Compound & Space group & System & Functional & Theoretical band-gap energy [eV] & measured \\
\hline
Cs2HgClBr3 & Immm & +0.5% biaxial strain in the (100) plane & HSE06 & 2.18 & - \\
ordered Mg0.25Hg0.5Zn0.25S & I-42m & - & HSE06 & 1.83 & - \\
Ba2AgCuTe2F2 & P-4m2 & at 4 GPa & r2SCAN+D3(BJ)-ATM & 1.61 & - \\
In5P2N2Sb & Cm & - & HISS & 0.00 & - \\
ordered In0.4Ga0.2Al0.4P & I-4m2 & +1.5% shear strain between [110] and [001] & vdW-DF-cx & 1.45 & - \\
GaAl3As4 & P-43m & +1.5% biaxial strain in the (001) plane & HSE06 & 1.75 & unstrained Ga0.25Al0.75As (alloy, F-43m): band gap = 2.0 eV (300 K, indirect, Schottky barrier photoresponse) \\
NbRuIrCo & Pmmm & +1.6% biaxial strain in the (001) plane & HSE03+SOC & 0.00 & - \\
ordered Mg0.8Hg0.2S0.2Te0.8 & R3m & - & PBEsol & 0.69 & - \\
thortveitite-type indium germanate & C2/m & +1.5% biaxial strain in the (001) plane & PBEsol & 1.86 & unstrained In2Ge2O7 (C2/m): band gap = 4.43 eV \\
La2PdAl6 & P-3m1 & - & HSE06 & 0.00 & - \\
Ge3Si2 & R-3m & +1.5% biaxial strain in the (0001) plane & HSE06 & 0.91 & Si0.4Ge0.6 (alloy, amorphous): optical gap = 1.41 eV (film, hydrogenated alloy) \\
ScV2B6 & P6/mmm & - & LDA & 0.00 & - \\
Al6PAs5 & P-4m2 & at 4 GPa & GW (G0W0@r2SCAN) & 2.11 & - \\
CaCu2O3 & Cmmm & - & LDA & 0.00 & - \\
ordered Hf0.5Zr0.5B2 & P6/mmm & on the lattice of HfTaB4 & LDA & 0.00 & - \\
GeNb2GaSb2 & P-4m2 & - & mBEEF & 0.00 & - \\
Sr2SeH2 & I4/mmm & +4.5% shear strain between [110] and [001] & PBE0 & 3.82 & - \\
TiRu2Al3 & Pm & - & r2SCAN & 0.00 & - \\
ordered K0.5Na0.5CdAs & P4mm & - & HSE06 & 0.54 & - \\
Ca2Rh & I4/mmm & - & HSE06 & 0.00 & - \\
Ag2HgGeSe2Te2 & Fmm2 & +3% uniaxial strain along [100], other dimensions held & HSE06 & 0.46 & - \\
Ag2ZnSnSe3S & Cm & - & PBEsol & 0.00 & - \\
orthorhombic lead(II) chloride & - & at 4 GPa & DD-r2SCANH & 5.24 & PbCl2 (Pnma): band gap = 4.86 eV (probably a direct gap, at an unstated temperature, from optical spectra, on microcrystals embedded in NaCl) \\
ordered Hg0.4Zn0.6S0.4Te0.6 & Imm2 & +2% uniaxial strain along [100] & HSE12+SOC & 0.88 & - \\